Mn2Cu9Sb in P4/mmm, at 4.5 GPa by PBEsol+SOC -> net moment 0.68 μB per atom
LaNiO2 in P4/mmm, at 5 GPa by DFT (PBEsol) -> net moment 0.03 μB per atom
Nb3Co3Pt2 in Pmm2, on the lattice of Mo3Co3Pt2 by DFT-LDA -> net moment 0.31 μB per atom
VFe2Ni5 in I4/mmm by DFT (PBEsol) (remark: doubtful) -> net moment 0.77 μB per atom
L10 FePt in P4/mmm, at 2 GPa by WC -> net moment 1.60 μB per atom [experimental value: FePt (P4/mmm) at ambient pressure: net moment = 1.7 μB/atom]
Co3Ni2 in P-3m1 by BEEF-vdW -> net moment 1.23 μB per atom [experimental value: Co0.6Ni0.4 (alloy, Fm-3m): saturation moment per atom = 1.33 μB]
Mo2VTe4 in P-1 by DFT (PBEsol) -> net moment 0.00 μB per atom
RbCo2Se2 in I4/mmm by HSE06 hybrid DFT -> net moment 0.99 μB per atom
MnGaGe in P4/nmm, -2% biaxial strain in the (001) plane by SOGGA -> net moment 0.58 μB per atom [experimental value: unstrained MnGaGe (P4/nmm): net moment = 0.553 μB/atom (at 4.2 K, from the saturation magnetisation)]
L12 PtNi3, -1.5% uniaxial strain along [110] by r2SCAN meta-GGA -> net moment 0.70 μB per atom [experimental value: unstrained PtNi3 (Cu3Au type, Pm-3m): saturation moment per atom = 0.415 μB (0 K, ordered state)]
La3CeCu2O8 in Amm2, at 6 GPa by BEEF-vdW -> net moment 0.01 μB per atom
Fe3Co6Ni2Pd4 in Cm, Cm order with 33% unlike pairs by HSEsol -> net moment 1.61 μB per atom
W2MoNi in Fm-3m, on the lattice of Ti2MoNi by HSE06 hybrid DFT -> net moment 0.00 μB per atom
CoPd3 in P4/nmm by optB88-vdW -> net moment 0.58 μB per atom [experimental value: CoPd3 (alloy, Fm-3m): saturation moment per atom = 0.85 μB (magnetic induction)]
Re3Se2Te4 in P-6m2 by r2SCAN meta-GGA -> net moment 0.28 μB per atom
Fe2Si in P-3m1 by DFT-LDA -> net moment 0.64 μB per atom
CoSn in Pm-3m by r2SCAN+SOC -> net moment 0.50 μB per atom
Gd2MoO2 in I4/mmm by DFT (PBEsol) -> net moment 3.57 μB per atom
Cu2GaFeO4 in P-6m2, +1.5% shear strain between [1-100] and [0001] by r2SCAN meta-GGA -> net moment 0.62 μB per atom
Ta4RuCo7 in P2/m by GAM -> net moment 0.62 μB per atom
U2PdC2 in I4/mmm by PBEsol+SOC (remark: doubtful) -> net moment 0.37 μB per atom
Rh4Co4Hg4Al3Ga in P-43m by SCAN+rVV10 -> net moment 0.38 μB per atom
BaMn2Sn2 in I4/mmm by r2SCAN-L -> net moment 0.00 μB per atom
EuPtGe3 in I4mm by LDA (VWN) -> net moment 1.36 μB per atom [experimental value: saturation moment per atom = 1.3 μB (BaNiSn3-type tetragonal, single crystal, in a saturating field, 1.85 K, magnetisation)]